DFT results

Task: estimate the r2SCAN meta-GGA result for In₃SbTe₂ (Immm) (at 1.5 gigapascals).
Answer: lattice parameter a 4.332 angstrom, b lattice parameter 6.089 angstrom, unit-cell parameter c 12.99 angstrom, theoretical density 6.991 g/cm3, avg. NN distance rNN 3.019 angstrom and d_min(In–first shell) 2.990 angstrom

Q: What does HISS give for NaLi₂Zr₃Rh₃Sn₃ (Imm2) (at 12 gigapascals)?
A: The wavenumber of the lowest-lying optical phonon at the Brillouin zone centre (negative if imaginary) is 117.3 cm-1.

Q: What does rSCAN give for Rb2MnCl4Br2 (I4/mmm) (on the lattice of K2MnCl4Br2)?
A: The calculated band gap is 0.79 eV.

Task: estimate the vdW-DF-cx result for 3R-MoS₂ (R3m) (at 1 gigapascals) (remark: without LO-TO splitting).
Answer: maximum zone-center phonon frequency (no LO-TO splitting) 465 cm-1
In the lab, MoS2 (P63/mmc) at ambient pressure shows a highest zone-centre phonon of 470 cm⁻¹ (300 K, infrared reflectivity).

Q: What does DFT-LDA give for Ni₃In₂Ge (P6/mmm) (remark: without LO-TO splitting)?
A: The maximum zone-center phonon frequency (no LO-TO splitting) is 315 cm-1.

Task: estimate the r²SCAN+D3(BJ)-ATM result for GaMoO₄F (P4/nmm) (at 4 gigapascals).
Answer: V/N 12.5 Å³/atom

Task: estimate the HSE06 hybrid DFT result for YBiO2S (P3m1).
Answer: calculated direct band gap 3.803 eV

Q: What does HSE06+D3(BJ) give for V2MoS5Te (P3m1) (on the lattice of W2MoS5Te)?
A: The calculated band gap is 0.00 eV.